C$_{16}$H$_{8}$N$_{2}$ [P$\bar{1}$], at 2 GPa
functional: HSE06+D3
volume: 9.3 Å³ per atom
lab value: C16H8N2 (P-1) at ambient pressure: volume 10.38 Å³/atom (103 K, diffraction)

In3AlAs2Sb2 [P-4m2], +3.6% uniaxial strain along [100]
functional: BEEF-vdW
volume: 32.2 Å³ per atom

HgMgSe$_{2}$ [Pm]
functional: GGA-PBEsol
volume: 27.5 Å³ per atom

Bi$_{2}$CaCu$_{2}$Na$_{2}$ [R$\bar{3}$m]
functional: SCAN+rVV10
volume: 24.0 Å³ per atom

In$_{2}$HgCu$_{2}$S$_{5}$ [Cm]
functional: r²SCAN
volume: 22.1 Å³ per atom

Al$_{4}$Ga$_{4}$Se$_{7}$S [P3m1], +3% biaxial strain in the (0001) plane
functional: r2SCAN+D3(BJ)
volume: 25.4 Å³ per atom

Ni$_{2}$PtCoFe$_{2}$ [P4mm]
functional: PET-OMat-S (machine-learned potential)
volume: 12.1 Å³ per atom

Cs$_{2}$SCl$_{2}$Br$_{4}$ [I4/mmm]
functional: SCAN
volume: 32.6 Å³ per atom

Fe2Pd9Cu [P4/mmm]
functional: EAM (force field)
volume: 14.1 Å³ per atom

Ag$_{3}$PSe$_{4}$ [Pmn2$_{1}$]
functional: PET-OMat-S+D3(BJ) (machine-learned potential)
volume: 23.6 Å³ per atom

cubic perovskite SrNbO3 [Pm-3m], at 15 GPa
functional: optB86b-vdW
volume: 12.5 Å³ per atom
lab value: SrNbO3 (Pnma) at ambient pressure: volume 13.07 Å³/atom (diffraction)

ZnHf$_{8}$ [I4/mmm]
functional: PET-OMat-S (machine-learned potential)
volume: 21.6 Å³ per atom